Computed values

According to r2SCAN meta-GGA, Hf2Au (I4/mmm) has a mean density of states in a window of roughly ±0.2 eV centred on EF of 0.307 states/eV per atom and an average band velocity magnitude at EF of 5.520 10⁵ m/s.
According to EAM (force field), CuAl5 (P-3m1) (-3% axial strain in the [0001] direction) has a V/N of 15.8 Å³ per atom.
According to rev-vdW-DF2, Sn4Si4C5Ge3 (P3m1) ((0001) biaxial strain, ε = +1.2%) has a strain perpendicular to the (0001) plane of -0.198 %.
At the MACE-MPA-0 (machine-learned potential) level, Fe5Pt (P-3m1) shows a V/N of 12.8 Å³ per atom.
At the DFT (PBEsol) level, Cd3SnSe2Te2 (Pmmm) shows an E_form of -0.35 eV per atom.
According to MACE-MPA-0 (machine-learned potential), PtRu2 (I4/mmm) has a V/N of 14.6 Å³ per atom.
At the DFT-LDA level, Zr2GeSiO8 (C2/m) shows a reciprocal of the direction-averaged inverse hole effective mass of 1.696 m0.
According to DFT (PBEsol), Co2PtAl (Pmmm) has a V/N of 12.2 Å³ per atom.
At the DFT (PBEsol) level, Ca2Nb2O7 (Fd-3m) ((110) biaxial strain, ε = +0.5%) shows a V/N of 12.9 Å³ per atom. Experimentally, unstrained Ca2Nb2O7 (Fd-3m) has a volume of 12.56 Å³/atom (diffraction).
According to RPBE, NiPtTe2 (P-3m1) has a mean density of states in a window of roughly ±0.2 eV centred on EF of 0.650 states/eV per atom and an average band velocity magnitude at EF of 5.061 10⁵ m/s.
According to DFT-LDA, Li4PbSe2I2 (P4/mmm) has a calculated minimum vertical band gap of 0.758 eV.
At the PET-OMat-S (machine-learned potential) level, CoPdSi2 (P21) shows an incompressibility of 182 GPa.
At the revPBE+D3(BJ) level, GeSiO4 (I41md) (+1% biaxial strain in the (001) plane) shows a calculated energy band gap of 3.07 eV.
At the DFT-LDA level, Ge2SiN4 (Imma) (+1.8% shear strain between [001] and [100]) (remark: doubtful) shows a reciprocal of the direction-averaged inverse hole effective mass of 0.912 m0.
According to DFT (PBEsol), ScGaAl2N4 (Cm) (-4.5% axial strain in the [010] direction) has a lattice parameter a of 11.87 Å, a unit-cell parameter b of 3.076 Å, a c-axis length of 5.652 Å, a density of 4.110 g/cm^3, a mean nearest-neighbour (NN) spacing of 1.911 Å and a shortest bond length from Sc to its first coordination sphere of 2.002 Å.
At the r2SCAN meta-GGA level, a 2D sheet of ScSbSeTe2 shows an effective mass of electrons of 0.27 m0.
At the SevenNet-l3i5 (machine-learned potential) level, ordered AlAs0.4Sb0.6 (I-4m2) shows an incompressibility of 56 GPa.
At the r2SCAN meta-GGA level, HfTiNb2Si4 (Pm) shows an E_form of -0.72 eV per atom.
According to DFT (PBE), HfSiC2 (P63mc) has a density of 7.144 g/cm^3, a mean nearest-neighbour (NN) spacing of 1.962 Å, a lattice parameter a of 3.378 Å and a mean distance d_avg of the 4 nearest atoms from the Hf site of 2.136 Å.
At the DFT (PBE) level, MgS (P6_3mc) shows an E_form of -1.44 eV per atom. Measurements on MgS (Fm-3m) find a formation enthalpy of -347 kJ/mol (298 K).
At the r2SCAN meta-GGA level, laurite (RuS2) (remark: without LO-TO splitting) shows a highest-frequency Γ mode without LO–TO splitting of 430 cm^-1.
According to PBE+D3(BJ), Ta2WMoS8 (Pmm2) has a lattice parameter a of 3.233 Å, a unit-cell parameter b of 11.96 Å, a c-axis length of 5.608 Å, a density of 6.877 g/cm^3, a mean nearest-neighbour (NN) spacing of 2.421 Å and a shortest bond length from Ta to its first coordination sphere of 2.441 Å.
At the DFT (PBE) level, Lu2Zn17 (R-3m) shows a density of 8.035 g/cm^3, a mean nearest-neighbour (NN) spacing of 2.619 Å, a lattice parameter a of 8.932 Å, a c-axis length of 13.12 Å and a mean distance d_avg of the 19 nearest atoms from the Lu site of 3.260 Å. Experimentally, it has a = 8.922, c = 13.102 Å (diffraction).
At the optB86b-vdW level, WMoS2Se2 (P3m1) ((0001) biaxial strain, ε = -1.5%) shows a calculated energy band gap of 0.75 eV. Measurements on WMoS2Se2 (alloy, P63/mmc) find an optical gap of 1.74 eV (nanostructure, UV-Vis absorbance).
According to DFT (PBE), CoNiGe2 (Pmc2_1) has a maximum first-shell bond length around nickel of 2.895 Å.
According to DFT (PBEsol), SnSe (Fm-3m) (on the lattice of GeSe) has a mean nearest-neighbour (NN) spacing of 2.780 Å and a mean distance d_avg of the 6 nearest atoms from the Sn site of 2.780 Å.
At the DFT (PBEsol) level, CoAg (P4/mmm) shows a calculated energy band gap of 0.00 eV.
At the GFN1-xTB (tight binding) level, AlB5N6 (R32) ((0001)-plane biaxial strain: +2%, cell clamped out of plane) shows a reciprocal of the direction-averaged inverse hole effective mass of 1.460 m0, an E(ε) − E(0) of 21.27 meV per atom and a mean in-plane normal stress in the tension-positive convention of 15.76 GPa.
According to SevenNet-0 (machine-learned potential), SrCaNb2O6 (I-42m) (remark: without LO-TO splitting) has a highest-frequency Γ mode without LO–TO splitting of 694 cm^-1.
According to SevenNet-0 (machine-learned potential), ordered Sn0.5Si0.5O2 (R-3m) (remark: without LO-TO splitting) has a highest-frequency Γ mode without LO–TO splitting of 1159 cm^-1.
According to PW91, MnFePtNi5 (Imma) has a calculated energy band gap of 0.00 eV.
According to SCAN, PbGe2SiO8 (P2) has an effective mass of electrons of 0.19 m0.